| Formula | Space group | System | Functional | Remark | Result | measured |
|---|---|---|---|---|---|---|
| body-centered cubic columbium | - | -2% [110] uniaxial strain | PW91 | - | average DOS within approximately ±0.2 eV of the Fermi level 1.522 states/eV per atom; average v$_F$ 5.551 10⁵ m/s | - |
| TaMo$_3$ | Cmmm | - | AM05 | - | average DOS within approximately ±0.2 eV of the Fermi level 0.464 states/eV per atom; average v$_F$ 7.166 10⁵ m/s | - |
| CoAuAl$_2$ | Fm$\bar{3}$m | at the lattice parameters of CoCuAl$_2$ | DFT-PBE | - | average DOS within approximately ±0.2 eV of the Fermi level 0.551 states/eV per atom; average v$_F$ 5.443 10⁵ m/s; maximum local spin moment 0.000 μB | - |
| CsCl-type ruthenium monosilicide | - | - | WC | doubtful | average DOS within approximately ±0.2 eV of the Fermi level 0.113 states/eV per atom | - |
| TiAgGa$_2$ | P$\bar{6}$m2 | - | DFT-PBEsol | - | average DOS within approximately ±0.2 eV of the Fermi level 0.535 states/eV per atom; average v$_F$ 3.724 10⁵ m/s; Voigt–Reuss–Hill shear modulus 57.20 GPa; Young's modulus (Voigt–Reuss–Hill average) 146.9 GPa; second-order elastic constant C$_{11}$ 172.5 GPa; second-order elastic constant C$_{12}$ 72.01 GPa | - |
| Na | P63/mmc | - | DFT (r2SCAN) | - | average DOS within approximately ±0.2 eV of the Fermi level 0.454 states/eV per atom; average v$_F$ 10.97 10⁵ m/s; directionally averaged bare plasma frequency 6.110 eV; in-plane Drude plasma frequency 6.112 eV; ħω_p,c 6.106 eV; mean ρ$_0$ × λ over crystal directions 14.26 10⁻¹⁶ Ω m² | Na (Im-3m): plasma energy = 5.7 eV (by fitting optical data), plasma energy = 5.91 eV (from optical plasma edge, core polarisation neglected); Na (bcc, Im-3m): plasma energy = 5.71 eV (optical) |
| Zr3NbN4 | P4/mmm | - | r2SCAN+D3(BJ)-ATM | - | average DOS within approximately ±0.2 eV of the Fermi level 0.348 states/eV per atom | - |
| fcc copper | - | at p = 3 GPa | TPSS | - | average DOS within approximately ±0.2 eV of the Fermi level 0.290 states/eV per atom; average v$_F$ 11.12 10⁵ m/s | - |
| WMoC | I$\bar{4}$m2 | - | WC | - | average DOS within approximately ±0.2 eV of the Fermi level 0.403 states/eV per atom | - |
| fluorite-type lutetium dihydride | - | - | WC | - | average DOS within approximately ±0.2 eV of the Fermi level 0.191 states/eV per atom; average v$_F$ 7.218 10⁵ m/s | - |
| CuAl$_3$ | Cmmm | - | WC | - | average DOS within approximately ±0.2 eV of the Fermi level 0.346 states/eV per atom; average v$_F$ 10.41 10⁵ m/s | - |
| A15 Mo$_3$Ga | - | - | DFT-PBE | - | average DOS within approximately ±0.2 eV of the Fermi level 0.448 states/eV per atom | - |
| strontium monosilicide (SrSi) | Cmcm | - | DFT-PBEsol | - | average DOS within approximately ±0.2 eV of the Fermi level 0.391 states/eV per atom; Voigt–Reuss–Hill shear modulus 33.05 GPa; Young's modulus (Voigt–Reuss–Hill average) 80.41 GPa; Poisson's ratio (Voigt–Reuss–Hill average) 0.216; v$_L$ (polycrystal) 5.047 km/s; S-wave velocity of the polycrystalline material 3.036 km/s | - |
| MoRuRhAl | P4mm | - | r2SCAN+rVV10 | - | average DOS within approximately ±0.2 eV of the Fermi level 0.625 states/eV per atom; average v$_F$ 5.006 10⁵ m/s | - |
| Al2PSb | R-3m | - | DFT (r2SCAN) | - | average DOS within approximately ±0.2 eV of the Fermi level 0.332 states/eV per atom; average v$_F$ 8.929 10⁵ m/s; directionally averaged bare plasma frequency 6.410 eV; in-plane Drude plasma frequency 6.715 eV; ħω_p,c 5.752 eV; mean ρ$_0$ × λ over crystal directions 12.26 10⁻¹⁶ Ω m² | - |
| W$_3$Ni | Pm$\bar{3}$m | - | DFT-PBE | - | average DOS within approximately ±0.2 eV of the Fermi level 0.800 states/eV per atom; average v$_F$ 5.207 10⁵ m/s | - |